| compound | space group | system | experiment | theory | remark | result |
|---|---|---|---|---|---|---|
| alpha-zinc pyrovanadate | - | under biaxial strain of +3% in the (001) plane, other dimensions fixed | - | DFT (PBEsol) | without LO-TO splitting | highest phonon wavenumber at q = 0 (without LO–TO splitting) 939 cm-1 |
| Cr4PtGaS8 | F-43m | - | - | DFT (r2SCAN) | - | mean atomic volume 17.8 Å3/atom |
| SrSnF6 | P312 | shear strain of +3.6% between the [11-20] and [1-100] directions | - | DFT (r2SCAN) | - | low-frequency dielectric constant 6.0 |
| Tl3VSe4 | I-43m | - | - | DFT (PBEsol) | - | calculated E_gap 1.52 eV |
| CaAgP | P6_3/mmc | - | CaAgP (P-62m): volume 19.93 Å³/atom (diffraction) | DFT (r2SCAN) | - | mean atomic volume 20.8 Å3/atom |
| ordered GaP0.5As0.25Sb0.25 | Pmm2 | - | - | GFN1-xTB (tight binding) | - | lowest optical phonon frequency at Γ (imaginary shown as negative) 44.58 cm-1 |
| V3B4 | Immm | +2% [100] uniaxial strain | - | hybrid DFT (HSE06) | - | lowest optical phonon frequency at Γ (imaginary shown as negative) 230.8 cm-1 |
| CaRhP | P-6m2 | - | - | HSE12s | doubtful | DOS within ~0.2 eV of EF 0.658 states/eV per atom |